Computed values

CsFr$_{2}$H$_{3}$ (I4/mmm) was studied in PBEsol (remark: without LO-TO splitting), where its highest zone-center phonon equals 591 cm⁻¹.

ordered SrSe$_{0.8}$Te$_{0.2}$ (Immm) was studied in r2SCAN (remark: doubtful), where its electron effective mass equals 0.39 electron masses.

Within r²SCAN+D4, Ag$_{4}$HClBr$_{2}$ (P2/m) is found to have a formation energy of -0.4 eV per atom.

ordered Sc$_{0.2}$In$_{0.8}$N (I-4m2) was studied in r2SCAN, where its formation energy equals -0.4 eV per atom.

ZnCdMgS$_{3}$ (P3m1) (-3.6% biaxial strain parallel to (0001), zero out-of-plane strain) was studied in r2SCAN, where its energy relative to the unstrained cell equals 29.43 meV/atom and its mean in-plane stress, positive in tension equals -6.080 GPa.

HfTiN2O (I4mm) was studied in AM05, where its volume equals 15 Å³ per atom.

Within r²SCAN+SOC, Ga$_{6}$Sr (P4/mmm) is found to have a volume of 21 Å³ per atom.

Ga$_{2}$MgSe$_{4}$ (Cmcm) was studied in SevenNet-0 (machine-learned potential), where its volume equals 21 Å³ per atom.

Within r2SCAN, V4MoAl (P4/mmm) is found to have a phonon-limited resistivity at 300 K of 35 μΩ cm.

In$_{6}$Ni (P4/mmm) was studied in PBEsol, where its density of states within about 0.2 eV of the Fermi level equals 0.488 states/eV per atom, its elastic constant C11 equals 84.13 GPa, its elastic constant C12 equals 46.21 GPa, its elastic constant C13 equals 42.88 GPa, its elastic constant C33 equals 70.16 GPa and its elastic constant C44 equals -6.32 GPa.

AuPdRhZr (Pmmm) was studied in MACE-MPA-0 (machine-learned potential), where its formation energy equals -0.7 eV per atom.

Within PBEsol, NiCuAl2 (Fm-3m) is found to have a bulk modulus of 155 GPa.

TaTiMo2 (C2/m) was studied in EAM (force field), where its volume equals 17 Å³ per atom.

MoTiSi3C5 (P3m1) was studied in PET-OMat-S (machine-learned potential) (remark: without LO-TO splitting), where its highest zone-center phonon equals 803 cm⁻¹.

Within PBEsol, ordered In$_{0.5}$Al$_{0.25}$Ga$_{0.25}$As$_{0.5}$Sb$_{0.5}$ (Pm) (keeping the In$_{2}$AlGaP$_{2}$Sb$_{2}$ lattice) (remark: without LO-TO splitting) is found to have a highest zone-center phonon of 348 cm⁻¹.

Within PET-OMAD-S (machine-learned potential), BAl$_{6}$Sb$_{6}$As (R3m) is found to have a volume of 27 Å³ per atom.

La$_{2}$CuGeAl$_{6}$ (P4mm) was studied in PBEsol (remark: without LO-TO splitting), where its highest zone-center phonon equals 347 cm⁻¹.

Bi$_{2}$Cu$_{2}$LaBa (P-3m1) was studied in HSE06 (remark: without LO-TO splitting), where its highest zone-center phonon equals 160 cm⁻¹.

Within MACE-MPA-0 (machine-learned potential), ordered In$_{0.25}$Al$_{0.75}$P$_{0.75}$Sb$_{0.25}$ (P3m1) (keeping the GaAl$_{3}$P$_{3}$Sb lattice) is found to have a lowest optical phonon at the zone centre (negative if imaginary) of 43.63 cm⁻¹.

Within r2SCAN, Al$_{5}$CuTi (P4/mmm) is found to have a density of 3.731 g/cm³, a mean distance to the nearest neighbour of 2.559 Å, a lattice constant a of 4.096 Å, a lattice constant c of 6.535 Å and a mean distance from the Cu site to its 8 nearest neighbours of 2.468 Å.

geikielite (TiMgO$_{3}$) (uniaxial strain ∥ [1-100]: -1.2%) was studied in rigid-ion Morse (force field), where its volume equals 11 Å³ per atom. Experiment gives unstrained TiMgO3 (R-3) a volume of 10.26 Å³/atom (diffraction).

ZnAgZr$_{2}$ (Pmm2) was studied in PBEsol, where its theoretical band gap equals 0.0 eV.

AlCuO$_{2}$ (I-42d) was studied in vdW-DF2, where its volume equals 12 Å³ per atom. Experiment gives AlCuO2 (R-3m) a volume of 10.04 Å³/atom (diffraction).

Within HSE06, RuMn$_{4}$Ta (F-43m) (remark: without LO-TO splitting) is found to have a highest zone-center phonon of 380 cm⁻¹.

Within PBEsol, Ba2CaZn3O3S3 (R3) (-4.5% biaxial strain in the (0001) plane) is found to have a lowest optical phonon at the zone centre (negative if imaginary) of 58.34 cm⁻¹, a mean electronic relative permittivity of 5.178, a long-wavelength refractive index (mean over directions) of 2.276 and a birefringence (extraordinary less ordinary index) of -0.182.

BiHgLiF$_{6}$ (P3) (+1% [0001] uniaxial strain, lateral dimensions fixed) was studied in PBEsol, where its theoretical smallest direct gap equals 3.787 eV.

Within r2SCAN, ordered PbZnSe$_{1.5}$Te$_{0.5}$ (Cm) is found to have a volume of 29 Å³ per atom.

Within TPSSh, Ga$_{2}$BP$_{3}$ (P3m1) ((0001) biaxial strain, ε = -2.25%) is found to have a theoretical smallest direct gap of 1.806 eV.

Within r²SCAN+rVV10, SnMg$_{6}$O$_{8}$ (Fm-3m) is found to have a volume of 10 Å³ per atom.

Within LC-ωPBE, TiBr$_{2}$ (R3m) (keeping the TiCl$_{2}$ lattice) is found to have a theoretical band gap of 4.9 eV.

Within r2SCAN, GeTeSe (P3m1) (remark: doubtful: the cell and its end members may not have kept one structure) is found to have an energy of mixing from GeTe2 and GeSe2 in the P-3m1 structure of 87.72 meV/atom.

TiPdGe (P-6m2) was studied in PBEsol, where its phonon-limited resistivity at 300 K equals 28 μΩ cm.